DFT results

1. SrZnCl4 (C2/c, no. 15), In(Zn), 1 in 4: DD-RSH-CAM net spin magnetisation per cell 1 μB, largest single-site spin moment (m_max) 0.453 μB
2. L10 AuCu (P4/mmm), W substituting for Cu, 1 in 16: BEEF-vdW ΔE_sub 2.41 eV
3. ScCu2Al (Fm-3m, no. 225): LDA electronic density of states near the Fermi level (within about 0.4 eV) 0.405 states/eV per atom
4. Sc2Mn3Fe (P63/mmc): PBEsol lattice constant a 4.754 Å, c-axis length 8.132 Å
5. Mn5Ga6 (Immm, no. 71), (010)-oriented surface, 9.2 Å film: PBEsol net magnetic moment μ 1.26 Bohr magnetons per atom
6. Ni2AuIn2 (P4/mbm, no. 127): MACE-MPA-0 (machine-learned potential) mean atomic volume 16.8 Å³ per atom
7. Hf2V2C3 (C2/m), Zr substituting for Hf, 1 in 10: PBEsol ΔE_sub 0.09 eV
8. ScAu3 (Pmmn, no. 59): TM electronic density of states near the Fermi level (within about 0.2 eV) 0.407 states/eV per atom
9. TiNbCo5Al (P4/mmm, no. 123): PBEsol+DMFT largest local d moment surviving at long times in the paramagnet 0.417 μB, largest instantaneous d-shell moment m_inst 1.736 μB
10. Ti2WAl (P4/mmm), neutral W-on-Ti antisite, 32-atom cell, from the pure elements: PBEsol defect formation energy 0.51 eV
11. ZrMo3C2N2 (C2/m), neutral Mo-on-N antisite, 32-atom cell, from the pure elements: r2SCAN+rVV10 (remark: doubtful: it includes the strain energy of another functional's geometry) defect formation energy 8.00 eV
12. Th2Ge, (101) thin film, about 12 Å thick, with Sn for the outermost Ge: SG4 WF 3.26 eV
13. Mg7Sc (I4/mmm, no. 139): LDA electronic density of states near the Fermi level (within about 0.4 eV) 0.572 states/eV per atom
14. V2RhPt3 (Pmm2), (110) surface, 4.4 Å film: WC (remark: doubtful: it includes the strain energy of another functional's geometry) surface formation energy 2.27 J/m²
15. Ni2AuSn (I4/mmm, no. 139), (101)-oriented surface, 13.2 Å film: HSE06 (remark: doubtful: it includes the strain energy of another functional's geometry) surface formation energy 1.16 J/m²
16. TiNbPdZn (P4mm, no. 99), v(Pd)^{×}, 32-atom cell: PBEsol electronic density of states near the Fermi level (within about 0.4 eV) 0.847 states/eV per atom
17. Rb2AgNbS4 (Fddd, no. 70): PET-MAD-S 1.6 (machine-learned potential) mean atomic volume 30.1 Å³ per atom; vs measured: volume 29.60 Å³/atom (diffraction)
18. Sr2AgAuO4 (C2/m, no. 12), Na(Sr), 1 in 6: r2SCAN+D4+SOC theoretical largest E_g near the Fermi energy 1.747 eV, theoretical energy gap between occupied and unoccupied states 0.000 eV
19. In8P6AsSb (Amm2), neutral In vacancy (next to 1 As, 2 P and 1 Sb), 32-atom cell: HSE06 (remark: doubtful) net spin magnetisation per cell 0.000 μB, largest single-site spin moment (m_max) 0.000 μB
20. Nb3W2Mo3 (P-1): PBEsol (remark: doubtful: it relaxed to a cell whose proportions differ from the given one's by over 8%) lowest zone-centre optic mode frequency (negative when imaginary) 97.05 1/cm
21. CrAsSe (P2_13, no. 198), (001)-oriented surface, 9.0 Å film: PBEsol ionization potential (IP) 4.82 eV
22. Cd4ZnSeTe4 (R3m, no. 160): SevenNet-0 (machine-learned potential) VRH shear modulus G 10.26 GPa, VRH-averaged elastic modulus E 28.08 GPa, C11 49.66 GPa, C12 27.97 GPa, C13 27.01 GPa, C33 58.25 GPa
23. Sn2Si2Ge3 (Cm, no. 8), Ga(Sn) (site 2 of 4), 1 in 12: r2SCAN+D3(BJ) ΔE_sub -0.25 eV
24. Zr2TiAl3 (P6_3/mmc, no. 194), (10-10)-oriented surface, 9.3 Å film: HSE03 theoretical band gap 0.00 eV